Calculated properties

According to SevenNet-l3i5 (machine-learned potential), ordered In<sub>0.2</sub>Al<sub>0.8</sub>N (R-3m) (-0.75% biaxial strain parallel to (0001)) has a total energy per atom referenced to zero strain of 1.918 meV/atom and a mean in-plane normal stress in the tension-positive convention of -4.454 GPa. As measured, unstrained InAs (F-43m) has a volume of 27.79 Å³/atom (diffraction). At the GFN1-xTB (tight binding) level, wurtzite indium monoarsenide (P6<sub>3</sub>mc) (+1.5% biaxial strain parallel to (0001)) shows a cell volume per atom of 28.6 Å3/atom. At the PBEsol level, NbMoO<sub>5</sub> (Amm2) (-2.25% biaxial strain parallel to (001)) shows an a-axis length of 3.710 Å, a cell length b of 3.747 Å, a unit cell dimension c of 13.15 Å, a density ρ of 4.885 g/cm3, an avg. NN distance r<sub>NN</sub> of 1.867 Å and a distance from niobium to the closest atom in its first coordination shell of 1.799 Å. According to PBEsol, Ag<sub>3</sub>Cl<sub>2</sub>Br (I4/mmm) has a K<sub>0</sub> of 55 GPa.